Calculated properties

1. Ga2SbF [R-3m]: PET-MAD-S 1.6 (machine-learned potential) (remark: without LO-TO splitting) maximum zone-center phonon frequency (no LO-TO splitting) 135 1/cm
2. B4N3As [P-6m2]: HSE06@PBE calculated bandgap energy 0.39 eV
3. CuAl3 [R-3m]: LAK (remark: doubtful) density of electronic states g(E) within roughly 0.2 eV on either side of the Fermi level 0.398 states/eV per atom, average band velocity magnitude at E_F 9.432 10⁵ m/s
4. MnFe3 [C2/m], uniaxially strained by +4.5% along [001]: DFT-PBE (remark: doubtful) strain-induced change in total energy 27.42 meV per atom
5. HfNb2C3 [C2/m], C2/m site ordering, fraction of unlike pairs = 39%: DFT-PBE density ρ 9.507 g/cm³, mean nearest-neighbour distance 2.243 angstrom, unit cell dimension a 10.63 angstrom, cell parameter along the b axis 3.206 angstrom, lattice constant c 9.075 angstrom, β (conventional cell) 115.3 degrees
6. CdGa2SnSb4 [Cm]: PET-OMAD-S (machine-learned potential) formation energy from the elements -0.04 eV/atom
7. BaSrHf2O6 [P4/mmm], +1.5% equibiaxial strain in (110): PET-OMAD-S (machine-learned potential) atomic volume 14.3 Å^3/atom
8. B4 MgO, (11-20)-plane biaxial strain: +3%, cell clamped out of plane: DFT (LDA) calculated bandgap energy 3.12 eV [measured: unstrained MgO (magnesia, Fm-3m): band gap = 7.8 eV]
9. Sn2Si7C [P1]: DFT-PBEsol (remark: doubtful: it relaxed to a cell whose proportions differ from the given one's by over 8%) G_VRH 51.25 GPa, polycrystalline Young's modulus (Hill) 127.9 GPa, isotropic Poisson ratio (VRH) 0.248, v_L (polycrystal) 6.403 km s⁻¹, isotropic aggregate V_S 3.708 km s⁻¹, Debye temperature from elastic constants 452.4 K
10. SnHfSiO6 [P1]: DFT-PBE (remark: doubtful: it includes the strain energy of another functional's geometry) formation energy from the elements -2.41 eV/atom
11. TiCoNiAl [P4mm]: PW91 magnetic moment 0.19 μB per atom
12. Sr3AlAs3 [Cmce], -4.5% uniaxial strain along [100]: HSE06@PBE calculated bandgap energy 1.64 eV
13. hcp In [P63/mmc]: MACE-MPA-0 (machine-learned potential) (remark: without LO-TO splitting) maximum zone-center phonon frequency (no LO-TO splitting) 96 1/cm
14. Sn3N4 [I-43d]: SevenNet-l3i5 (machine-learned potential) atomic volume 15.7 Å^3/atom
15. Cu2In3 [C2/m], under an applied pressure of 5 GPa: PBEsol+D3(BJ) density of electronic states g(E) within roughly 0.2 eV on either side of the Fermi level 0.340 states/eV per atom
16. rock-salt TiN [Fm-3m], +0.8% equibiaxial strain in (111): PET-MAD-S 1.6 (machine-learned potential) atomic volume 9.6 Å^3/atom [measured: unstrained TiN (Fm-3m): volume = 9.49 Å³/atom (diffraction)]
17. Rb2LiVO4 [Cmc2_1]: PBE+U atomic volume 17.9 Å^3/atom [measured: volume = 17.05 Å³/atom (diffraction)]
18. LuTaO4 [P-4m2]: GW (G0W0@PBE) (remark: doubtful) calculated direct band gap 2.407 eV
19. CdMg3Te4 [Amm2]: PET-OMAD-S+D3(BJ) (machine-learned potential) atomic volume 33.7 Å^3/atom
20. ordered PbS0.25Se0.75 [P4/mmm], uniaxial strain ∥ [001]: -4.5%, transverse dimensions constant: DFT (r2SCAN) (remark: without LO-TO splitting) maximum zone-center phonon frequency (no LO-TO splitting) 220 1/cm
21. Fe5Co4Pd [P4/mmm], +2% equibiaxial strain in (001): DFT-PBE unit cell dimension a 2.853 angstrom, lattice constant c 14.88 angstrom, density ρ 8.518 g/cm³, mean nearest-neighbour distance 2.486 angstrom, shortest Pd–neighbor distance in the first coordination shell 2.684 angstrom, longest center-to-vertex distance in the Pd coordination polyhedron 2.853 angstrom
22. HfWCSi [R3m], -3% equibiaxial strain in (0001): DFT-PBEsol atomic volume 13.7 Å^3/atom
23. CaMn2P2 [P-3m1], spin polarization neglected: DFT (LDA) density of electronic states g(E) within roughly 0.4 eV on either side of the Fermi level 1.127 states/eV per atom
24. Mg2AgGe [F-43m]: PBE+D3 (remark: doubtful: it includes the strain energy of another functional's geometry) formation energy from the elements -0.13 eV/atom
25. KLaZr2O6 [I-42m], at 4.5 GPa: DFT-PBE atomic volume 13.8 Å^3/atom
26. Mg6S5Se [P3m1], +2% equibiaxial strain in (10-10): SevenNet-0 (machine-learned potential) strain-induced change in total energy 4.980 meV per atom, avg. in-plane stress (+ = tension) 1.663 GPa
27. wurtzite AlN [P6_3mc], uniaxially strained by -1.5% along [11-20]: DFT (r2SCAN) electron band mass 0.30 m₀
28. ordered AlAs0.5Sb0.5 [P-4m2], at the lattice parameters of Al2PSb: DFT-PBEsol (remark: without LO-TO splitting) maximum zone-center phonon frequency (no LO-TO splitting) 376 1/cm
29. Pb2ZrTiO6 [Pmm2], uniaxial strain ∥ [010]: -4.5%, transverse dimensions constant: SevenNet-0 (machine-learned potential) strain-induced change in total energy 18.73 meV per atom, uniaxial stress (tension positive) -9.513 GPa
30. W3MoS8 [P-6m2]: DFT-PBEsol calculated direct band gap 1.454 eV [measured: Mo0.25W0.75S2 (alloy, P63/mmc): band gap = 2.27 eV (1 layer, 300 K, scanning tunnelling spectroscopy)]
31. MgCdSSe [P3m1], -2.4% equibiaxial strain in (10-10): DFT-PBE lattice constant c 6.703 angstrom, density ρ 3.998 g/cm³, mean nearest-neighbour distance 2.529 angstrom, shortest Cd–neighbor distance in the first coordination shell 2.547 angstrom, longest center-to-vertex distance in the Cd coordination polyhedron 2.626 angstrom, strain perpendicular to the (10-10) plane 2.500 %
32. Pb2HfRuO6 [C2/m]: SevenNet-l3i5 (machine-learned potential) (remark: without LO-TO splitting) maximum zone-center phonon frequency (no LO-TO splitting) 787 1/cm